Computed values

crystal  symmetry  system  measured  functional  remark  result
trigonal Ta5HfC6  #164  -  -  PBEsol  -  density 14.34 g/cm³; mean distance to the nearest neighbour 2.228 Å; lattice constant a 3.160 Å; lattice constant c 15.47 Å; mean distance from the Hf site to its 6 nearest neighbours 2.277 Å
cubic RhKRbF6  #216  +0.75% uniaxial strain along [001]  -  PBEsol  -  density 3.813 g/cm³; mean distance to the nearest neighbour 2.158 Å; shortest distance from Rb to its first shell of neighbours 2.970 Å; longest distance from Rb to its first shell of neighbours 2.983 Å
hexagonal AlTi4C3  #194  -  -  PBE  -  density 4.355 g/cm³; mean distance to the nearest neighbour 2.202 Å; lattice constant a 3.082 Å; lattice constant c 23.60 Å; mean distance from the Ti site to its first shell of neighbours 2.149 Å
Ba2SbVO6  P4/mmm  spins alternating (110) planes  -  PBE  -  density 6.350 g/cm³; mean distance to the nearest neighbour 2.168 Å
orthorhombic PbNi4Ce  #65  -  -  PBE  -  density 9.890 g/cm³; mean distance to the nearest neighbour 2.540 Å; lattice constant a 5.134 Å; lattice constant b 9.044 Å; lattice constant c 4.209 Å; mean distance from the Pb site to its 8 nearest neighbours 2.706 Å
Nb2CP  P63/mmc  -  density 7.09 g/cm³ (theoretical density from lattice parameters), a = 3.28, c = 11.5 Å  r²SCAN  -  density 6.952 g/cm³; mean distance to the nearest neighbour 2.316 Å; lattice constant a 3.306 Å; lattice constant c 11.55 Å; mean distance from the P site to its 6 nearest neighbours 2.582 Å
tetragonal Cd2MgS3  #119  -  -  PBE  -  density 3.819 g/cm³; mean distance to the nearest neighbour 2.518 Å; lattice constant a 4.145 Å; lattice constant c 17.48 Å; mean distance from the S site to its 4 nearest neighbours 2.534 Å
tetragonal PdCo2Fe  #123  -  -  PBEsol  -  density 9.854 g/cm³; mean distance to the nearest neighbour 2.553 Å; lattice constant a 3.611 Å; lattice constant c 3.620 Å; mean distance from the Pd site to its 12 nearest neighbours 2.556 Å
GaSb  -  -  density 5.614 g/cm³ (zincblende), a = 6.096 Å (zincblende, 300 K)  PBE  -  density 5.309 g/cm³; mean distance to the nearest neighbour 2.689 Å; lattice constant a 6.211 Å; mean distance from the Ga site to its 4 nearest neighbours 2.689 Å
Ta2V2CN3  C2/m  -  -  PBEsol  -  density 11.20 g/cm³; mean distance to the nearest neighbour 2.091 Å; lattice constant a 11.64 Å; lattice constant b 2.910 Å; lattice constant c 4.988 Å; β of the conventional cell 114.7 °
cubic BN  #216  -  density 3.487 g/cm³ (c-BN, 298 K), a = 3.615 Å (zinc blende, high-pressure form)  PBEsol  -  density 3.510 g/cm³; mean distance to the nearest neighbour 1.562 Å; lattice constant a 3.608 Å; mean distance from the N site to its 4 nearest neighbours 1.562 Å
trigonal ordered Sb2P1.5As1.5Al  #156  -  -  PBE  -  density 3.788 g/cm³; mean distance to the nearest neighbour 2.555 Å; lattice constant a 3.897 Å; lattice constant c 28.62 Å; mean distance from the Sb site to its 4 nearest neighbours 2.981 Å
cubic FeSi  #225  -  FeSi (cubic, P213): density 6.21 g/cm³  PBE  not the ground state  density 5.320 g/cm³; mean distance to the nearest neighbour 2.357 Å; lattice constant a 4.714 Å; shortest distance from Fe to another atom 2.357 Å
BeZn4Te5  I-4m2  -  -  PBE  -  density 5.376 g/cm³; mean distance to the nearest neighbour 2.617 Å; lattice constant a 4.289 Å; lattice constant c 30.51 Å; mean distance from the Te site to its 4 nearest neighbours 2.633 Å
cubic Co9S8  #225  -3% uniaxial strain along [001]  unstrained Co9S8 (pentlandite, Fm-3m): density 5.34 g/cm³ (X-ray cell)  r²SCAN  -  density 5.776 g/cm³; mean distance to the nearest neighbour 2.113 Å; shortest distance from Co to its first shell of neighbours 2.070 Å; longest distance from Co to its first shell of neighbours 2.462 Å; mean transverse strain 0.861 %
BaO  P4/nmm  -  BaO (halite type, Fm-3m): density 6.02 g/cm³  PBE+D3(BJ)  -  density 6.262 g/cm³
trigonal ordered Hg0.25Mg0.75S0.75Se0.25  #156  -  -  PBEsol  -  density 3.861 g/cm³; mean distance to the nearest neighbour 2.477 Å; lattice constant a 4.107 Å; lattice constant c 13.21 Å; mean distance from the Mg site to its 4 nearest neighbours 2.493 Å
Zn4CI4  I4/mmm  -  -  r²SCAN  -  density 6.270 g/cm³; mean distance to the nearest neighbour 2.634 Å; lattice constant a 5.048 Å; lattice constant c 16.24 Å; mean distance from the Zn site to its first shell of neighbours 2.366 Å
tetragonal BiCuCs2Br6  #123  -  -  PBEsol  -  density 5.026 g/cm³; mean distance to the nearest neighbour 2.875 Å; lattice constant a 5.598 Å; lattice constant c 10.73 Å; mean distance from the Br site to its 2 nearest neighbours 2.760 Å
BaCu  Pm-3m  -  -  PBE  -  density 5.321 g/cm³; mean distance to the nearest neighbour 3.440 Å; lattice constant a 3.972 Å; shortest distance from Cu to another atom 3.440 Å
trigonal SnGe2S3  #164  -  -  PBEsol  -  density 4.860 g/cm³; mean distance to the nearest neighbour 2.713 Å; lattice constant a 3.863 Å; lattice constant c 9.523 Å; mean distance from the S site to its 6 nearest neighbours 2.739 Å
trigonal BaGeCO  #156  -  -  r²SCAN  -  density 4.776 g/cm³; mean distance to the nearest neighbour 2.138 Å; lattice constant a 3.945 Å; lattice constant c 6.138 Å; mean distance from the Ba site to its 4 nearest neighbours 2.598 Å
In4GaN5  R-3m  -  -  PBEsol  -  density 8.332 g/cm³; mean distance to the nearest neighbour 2.272 Å; lattice constant a 3.230 Å; lattice constant c 39.65 Å; mean distance from the In site to its 6 nearest neighbours 2.310 Å
orthorhombic AlBiPAs  #25  -  -  PBE  -  density 5.054 g/cm³; mean distance to the nearest neighbour 2.527 Å; lattice constant a 4.094 Å; lattice constant b 4.315 Å; lattice constant c 6.358 Å; mean distance from the Bi site to its 4 nearest neighbours 2.839 Å
rhombohedral Zn3LiSbO6  #167  -  -  PBEsol  -  density 5.456 g/cm³; mean distance to the nearest neighbour 1.982 Å; lattice constant a 9.138 Å; lattice constant c 10.63 Å; mean distance from the Li site to its 11 nearest neighbours 2.362 Å
Co3O4  Fd-3m  +1.5% uniaxial strain along [001]  unstrained Co3O4 (Fd-3m): density 6.07 g/cm³ (288 to 298 K)  PBE  doubtful  density 6.161 g/cm³; mean distance to the nearest neighbour 1.893 Å; shortest distance from Co to its first shell of neighbours 1.878 Å; longest distance from Co to its first shell of neighbours 1.939 Å; mean transverse strain -0.676 %
rhombohedral Co8MoTi3  #160  -  -  PBEsol  -  density 8.445 g/cm³; mean distance to the nearest neighbour 2.433 Å; lattice constant a 4.624 Å; lattice constant c 22.65 Å; mean distance from the Mo site to its 16 nearest neighbours 2.735 Å
monoclinic ordered PdGe0.4Si0.6  #12  -  -  PBEsol  -  density 8.200 g/cm³; mean distance to the nearest neighbour 2.433 Å; lattice constant a 12.85 Å; lattice constant b 3.881 Å; lattice constant c 6.727 Å; β of the conventional cell 113.1 °
cubic BiPtTe  #198  -0.5% biaxial strain in the (001) plane  unstrained BiPtTe (maslovite, Pa-3): density 11.81 g/cm³  PBE  -  density 11.46 g/cm³; mean distance to the nearest neighbour 2.779 Å; shortest distance from Bi to its first shell of neighbours 2.819 Å; longest distance from Bi to its first shell of neighbours 3.016 Å; strain normal to the (001) plane 0.442 %
hexagonal Ru3LaSi2  #191  started as P63/m  a = 5.676, c = 3.558 Å (powder XRD at room temperature)  PBEsol  -  density 8.417 g/cm³; mean distance to the nearest neighbour 2.558 Å; lattice constant a 5.623 Å; lattice constant c 3.590 Å; shortest distance from Ru to another atom 2.420 Å
trigonal ZnHg2S3  #156  -  -  PBE  -  density 6.326 g/cm³; mean distance to the nearest neighbour 2.472 Å; lattice constant a 4.099 Å; lattice constant c 10.15 Å; mean distance from the Hg site to its 4 nearest neighbours 2.569 Å
hexagonal FeZr6Te2  #189  -  a = 7.757, c = 3.625 Å (powder XRD)  LDA  -  density 7.901 g/cm³; mean distance to the nearest neighbour 2.760 Å; lattice constant a 7.680 Å; lattice constant c 3.531 Å; mean distance from the Fe site to its 6 nearest neighbours 2.547 Å